monoclinic TaMo2Cu2Al6 in Cm, #8 / revTPSS / electronic density of states near the Fermi level (within about 0.4 eV) 0.461 states/eV per atom
LaIn3 in Pm-3m / PET-OMat-S (machine-learned potential) / lowest zone-centre optic mode frequency (negative when imaginary) 68.30 1/cm
NaMgAs in P4/nmm, +2.4% biaxial strain in the (001) plane / PBE / theoretical band gap Eg 0.89 eV
hexagonal Pt6TiSi2 in P-6, #174 / PBE / electronic density of states near the Fermi level (within about 0.2 eV) 0.225 states/eV per atom
zinc-blende gallium nitride, uniaxial [111] strain of +2.25%, laterally clamped / MACE-MPA-0+D3(BJ) (machine-learned potential) / energy relative to the unstrained structure 6.427 meV/atom / σ (uniaxial, tension positive) 7.994 GPa
WSO6 in P4mm / PW91 (remark: without LO-TO splitting) / highest Γ-point phonon frequency 1213 1/cm
alpha-quartz silica in P3_121, #152, (0001) biaxial strain, ε = +2.25% / non-SCC DFTB (tight binding) (remark: without LO-TO splitting) / highest Γ-point phonon frequency 1189 1/cm [measured: unstrained SiO2 (P3221): highest zone-centre phonon = 1157 cm⁻¹ (1.5 K, infrared reflectivity fit)]
rhombohedral FeB2N3 in R32, #155, without spin polarization / PBEsol / energy relative to the ferromagnetically initialized state 45.58 meV per Fe atom
rhombohedral Y2Ni3PCl in R3m, #160, uniaxial strain ∥ [0001]: +2% / MACE-MPA-0 (machine-learned potential) (remark: doubtful: it relaxed to a cell whose proportions differ from the given one's by over 8%) / V/N 18.0 Å^3/atom
rhombohedral Sr2Zn4TlIn in R-3m, #166 / PBEsol / electronic density of states near the Fermi level (within about 0.2 eV) 0.347 states/eV per atom
6R-CaSi2 in R-3m / LDA / electronic density of states near the Fermi level (within about 0.2 eV) 0.176 states/eV per atom
orthorhombic CsRbSnBrI5 in Imm2, #44 / PET-OMAD-S (machine-learned potential) / V/N 41.2 Å^3/atom